First-principles data

PBE gives rhombohedral Al2CS in #160 a lowest optical phonon at the zone centre (negative if imaginary) of 149.9 cm⁻¹.
PET-OMat-S (machine-learned potential) predicts that cubic Cs2VPbI6 in #225 has a shear modulus (Hill average) of 8.61 GPa, a Young's modulus (Hill average) of 22.30 GPa, an elastic constant C11 of 38.09 GPa, an elastic constant C12 of 8.10 GPa and an elastic constant C44 of 5.84 GPa.
GFN1-xTB (tight binding) gives R8 Ge in R-3 (-2.25% biaxial strain in the (11-20) plane) a volume of 21.8 Å³/atom. Experimentally, unstrained Ge (Fd-3m) has a volume of 22.64 Å³/atom (298 K, diffraction).
PBE predicts that NiAs-type chromium antimonide has a magnetic moment of 1.40 μB/atom.
PBE gives TiGe2O6 in C222 (remark: doubtful) a hole mass (harmonic mean over directions) of 3.515 m_e.
r2SCAN gives trigonal ThSn2O6 in #162 an electron effective mass of 0.46 m_e.
PBEsol gives CsRbIn2Cl6 in F-43m a volume of 32.0 Å³/atom.
PBE gives MnV2O4 in Fd-3m (remark: not the ground state) a density of states within about 0.4 eV of the Fermi level of 0.735 states/eV per atom, a spin polarisation near the Fermi level of 85.72 % and a largest spin moment on one atom of 4.386 μB. When MnV2O4 (Fd-3m) is measured, the ordered moment is 4.2 μB (for Mn, roughly, at 5 K, by neutron diffraction, on a powder).
PBEsol predicts that LaAgHf2O6 in P4/mmm (remark: doubtful) has a hole mass (harmonic mean over directions) of 1.963 m_e.
PET-OMAD-S (machine-learned potential) predicts that orthorhombic TiCoSi in #62 (+2.4% shear strain between [100] and [010]) has an energy relative to the unstrained cell of 2.927 meV/atom and a shear stress of 3.080 GPa.
HSE06@PBE gives 8H-zinc sulphide (+1.5% uniaxial strain along [0001]) a theoretical smallest direct gap of 3.083 eV. In the lab, unstrained ZnS (8H, P63mc) shows a band gap of 3.83 eV.
SevenNet-0 (machine-learned potential) gives tetragonal HfCoPtSi2 in #119 a volume of 14.8 Å³/atom.
rev-vdW-DF2 predicts that rock-salt GeSe in Fm-3m has a formation energy of -0.25 eV/atom. Experiment gives GeSe (Pnma) a formation enthalpy of -50.3 kJ/mol (298.15 K, fluorine combustion calorimetry).
MS2 predicts that cubic Ir3HgN in #221 has a density of states within about 0.2 eV of the Fermi level of 0.857 states/eV per atom.
PBEsol gives orthorhombic CuCdGa4Bi4 in #21 (at 4.5 GPa) a lattice constant b of 11.84 Å, a density of 9.389 g/cm³ and a mean distance to the nearest neighbour of 2.707 Å.
PET-OMat-S (machine-learned potential) gives hexagonal BaAgBi in #194 (at 1.5 GPa) a volume of 32.6 Å³/atom. In experiments on BaAgBi (P63/mmc) at ambient pressure, the volume is 32.39 Å³/atom (diffraction).